wurtzite GaSb (space group P6₃mc, no. 186), external pressure of 0.5 GPa by DFT (PBE) → lattice constant a 4.365 Å, lattice constant c 7.195 Å, density 5.357 g/cm³, mean distance to the nearest neighbour 2.678 Å, mean distance from the Ga site to its 4 nearest neighbours 2.681 Å; vs measured: GaSb (F-43m) at ambient pressure: density 5.6137 g/cm³ (single crystal, 298 K)
Re1 Se4 Ti1 (space group P6̄m2, no. 187), external pressure of 0.5 GPa by PBE+D3(BJ) → lattice constant a 3.388 Å, lattice constant c 12.10 Å, density 7.590 g/cm³, mean distance to the nearest neighbour 2.531 Å, shortest distance from Re to its first shell of neighbours 2.521 Å, longest distance from Re to its first shell of neighbours 2.521 Å
Cs3 F9 Mg1 Ni2 (space group P6₃/mmc, no. 194) by PBE+U → lattice constant a 6.112 Å, lattice constant c 14.74 Å
Mg4 O5 Zn1 (space group R3̄m, no. 166), -0.5% [0001] uniaxial strain by DFT (PBEsol) → lattice constant a 2.991 Å, lattice constant c 36.34 Å, density 4.292 g/cm³, mean distance to the nearest neighbour 2.104 Å, shortest distance from O to its first shell of neighbours 2.091 Å, longest distance from O to its first shell of neighbours 2.133 Å
wurtzite SnC, (0001) in-plane biaxial strain of +1.5% by DFT (PBE) → lattice constant a 3.644 Å, lattice constant c 5.852 Å, density 6.449 g/cm³, mean distance to the nearest neighbour 2.214 Å, shortest distance from C to its first shell of neighbours 2.214 Å, longest distance from C to its first shell of neighbours 2.221 Å
O6 Si2 Sn1 (space group C222, no. 21), (001) in-plane biaxial strain of +1.6% by DFT (PBEsol) → lattice constant a 5.300 Å, lattice constant b 9.707 Å, lattice constant c 5.746 Å, density 3.043 g/cm³, mean distance to the nearest neighbour 1.658 Å, shortest distance from Sn to its first shell of neighbours 1.931 Å
Cr1 N3 Sr3 (space group P6₃/m, no. 176) by DFT (PBE) → lattice constant a 7.822 Å, lattice constant c 5.243 Å, density 4.267 g/cm³, mean distance to the nearest neighbour 2.133 Å, shortest distance from Cr to its first shell of neighbours 1.726 Å, longest distance from Cr to its first shell of neighbours 1.726 Å; vs measured: a = 7.724, c = 5.249 Å (single crystal, single-crystal X-ray diffraction)
hcp Cd (space group P6₃/mmc, no. 194), external pressure of 1.5 GPa by DFT (PBEsol) → lattice constant a 2.924 Å, lattice constant c 5.577 Å, density 9.038 g/cm³, mean distance to the nearest neighbour 2.924 Å, shortest distance from Cd to its first shell of neighbours 2.924 Å, longest distance from Cd to its first shell of neighbours 3.260 Å; vs measured: Cd (hcp, P63/mmc) at ambient pressure: a = 2.97, c = 5.61 Å (298 K), density 8650 kg/m³ (293 K)
Mo2 S8 V1 W1 (space group Imm2, no. 44) by r²SCAN+D3(BJ) → lattice constant a 3.170 Å, lattice constant b 24.34 Å, lattice constant c 5.493 Å, density 5.355 g/cm³, mean distance to the nearest neighbour 2.378 Å, shortest distance from S to its first shell of neighbours 2.342 Å
F4 Li2 Mn1 (space group Cmmm, no. 65), (001) in-plane biaxial strain of -2% by DFT (PBEsol) → lattice constant a 5.622 Å, lattice constant b 8.427 Å, lattice constant c 3.234 Å, density 3.139 g/cm³, mean distance to the nearest neighbour 1.883 Å, shortest distance from Li to its first shell of neighbours 1.834 Å
Ga2 Li2 Sr1 (space group I4/mmm, no. 139) by DFT (PBEsol) → lattice constant a 4.795 Å, lattice constant c 9.286 Å, density 3.748 g/cm³, mean distance to the nearest neighbour 2.690 Å, longest distance from Ga to its first shell of neighbours 2.645 Å
CuAu-ordered Ga2PAs (space group P-4m2), -1% biaxial strain in the (001) plane by DFT (PBEsol) → lattice constant a 3.883 Å, lattice constant c 5.595 Å, density 4.829 g/cm³, mean distance to the nearest neighbour 2.378 Å, shortest distance from As to its first shell of neighbours 2.423 Å, longest distance from As to its first shell of neighbours 2.423 Å